Simulation summary

formula & symmetry & system & method & remark & volume per atom [Å3/atom] & experiment \\
\hline
orthorhombic ordered Ba0.5Ca0.5AgSn & Imm2 & -1.5% biaxial strain in the (100) plane & r2SCAN+SOC & - & 27 & - \\
tetragonal BaZrN2 & I-42d & - & optB86b-vdW & - & 19 & - \\
LaCuAl & P-62m & - & DFT (PBEsol) & - & 20 & - \\
Ba2CrSbO6 & Fm-3m & +0.75% biaxial strain in the (111) plane & PET-OMat-S (machine-learned potential) & - & 14 & - \\
TiIrGeSi & Cmmm & - & DFT (PBEsol) & - & 14 & - \\
orthorhombic TaHfMo2P4 & Pmm2 & - & r2SCAN+SOC & - & 16 & - \\
Cu2HgSnTe4 & I-42m & +2.25% biaxial strain in the (001) plane & DFT (r2SCAN) & - & 31 & - \\
orthorhombic MgSeO4 (magnesium selenate) & Cmcm & - & PET-OMAD-S (machine-learned potential) & - & 12 & - \\
tetragonal FePtNi & I4mm & +2.4% biaxial strain in the (110) plane & DFT (PBEsol) & - & 13 & - \\
tetragonal Sc3ZrSn2 & P-4m2 & - & MS0 & - & 24 & - \\
L12 CrNi3 & Pm-3m & - & hybrid DFT (HSE06) & doubtful: the cell isn't fully relaxed & 12 & - \\
orthorhombic ordered Ge0.5Si2.5C & Pmm2 & +2.4% uniaxial strain along [100] & hybrid DFT (HSE06) & - & 15 & - \\
rhombohedral ordered Hg0.4Cd0.6S0.6Te0.4 & R3m & - & hybrid DFT (HSE06) & - & 29 & - \\
fluorite-type strontium chloride & Fm-3m & -2.4% uniaxial strain along [110] & rVV10 & - & 28 & unstrained SrCl2 (Fm-3m): volume 28.30 Å³/atom (diffraction) \\
trigonal CaAu2Se2 & P-3m1 & - & hybrid DFT (HSE06) & - & 25 & - \\
monoclinic ordered In0.5Ga0.5O & C2/c & - & DFT (r2SCAN) & - & 17 & - \\